DFT results

SrVO₂Se [P4/mmm], at the lattice parameters of SrNbO₂Se | LDA | mean distance to the closest neighbouring atom 2.296 Å | avg. NN distance at the V site (4 neighbors) 2.022 Å
Sb₂SeTe₂, two-dimensional structure, uniaxial strain εxx = +1%, x ∥ shortest lattice vector | LDA | elastic strain energy 0.582 meV per atom | 2D uniaxial stress σ (positive in tension) 0.622 N/m
Zn₂HfZrO₆ (zinc hafnium zirconium oxide) [P4/mmm] | SevenNet-l3i5 (machine-learned potential) | cell volume per atom 14.0 Å3/atom
TaPdGe (tantalum palladium germanide) [P4/nmm] | PBEsol | ΔHf -0.24 eV atom⁻¹
Ba2SrTi3O9 [P4mm] | LDA | cell volume per atom 12.0 Å3/atom
Sb₃Al₃PAs₅ [P3m1] | LDA | ΔHf -0.04 eV atom⁻¹
AlN [Fm-3m] | PBE | calculated minimum direct energy gap 5.311 eV [measured: AlN (F-43m): smallest direct gap 5.93 eV (film, spectroscopic ellipsometry)]
VTa₂NbO₈ (vanadium tantalum niobium oxide) [Cmm2], (001)-plane biaxial strain: -1% | LDA | average DOS within approximately ±0.4 eV of the Fermi level 0.476 states/eV per atom | spin polarization near EF 23.68 % | maximum local spin moment 1.961 μB
chalcopyrite copper indium selenide | PET-OMat-S+D3(BJ) (machine-learned potential) | cell volume per atom 24.3 Å3/atom [measured: volume 24.26 Å³/atom (diffraction)]
Hf2Ag [I4/mmm] | r2SCAN | average DOS within approximately ±0.2 eV of the Fermi level 0.353 states/eV per atom | average vF 5.049 10⁵ m/s
Al₄AsSb₃ [I-42m], (001)-plane biaxial strain: +2.4% | SCAN | directionally averaged hole effective mass (harmonic mean) 0.185 m_0 | elastic strain energy 8.875 meV per atom | average in-plane stress (tensile positive) 2.108 GPa
CoZnO₂ (cobalt zinc oxide) [P3m1] | LDA | maximum local spin moment 2.401 μB